1. Nb (space group Im-3m), (211) surface: r²SCAN+rVV10 work function φ 3.90 eV [expt.: work function 4.45 eV ((211) face)]
2. intermetallic CeCoAl4(101) surface (space group Pmma): r2SCAN work function φ 3.36 eV
3. intermetallic Pd2Cu3(110) surface (space group P4/mmm): r2SCAN work function φ 4.93 eV
4. intermetallic SrPd2Al9(112) surface (space group I4_1/amd): r2SCAN work function φ 4.01 eV
5. intermetallic Sc3Rh4Zn(01-18) surface (space group R-3m): r2SCAN work function φ 4.06 eV
6. intermetallic HoNi2Al5(001) surface (space group Immm), nonmagnetic calculation: r2SCAN work function φ 3.93 eV
7. Sc5SbSe4(010) surface (space group Immm): r²SCAN+rVV10 work function φ 3.06 eV
8. intermetallic Co2RuSn(110) surface (space group Fm-3m): r2SCAN work function φ 4.77 eV
9. nickel gallium germanide (Ni2Ga2Ge) (space group P-3m1), (11-20) facet, nonmagnetic calculation: r2SCAN work function φ 4.69 eV
10. calcium gold silicide (CaAu2Si) (space group Cmcm), (150) facet: r2SCAN work function φ 4.06 eV
11. intermetallic ScNi12Sn3(112) surface (space group P4/mmm): r2SCAN work function φ 4.37 eV
12. TaMo2 (space group I4/mmm), (102) surface: r2SCAN work function φ 4.30 eV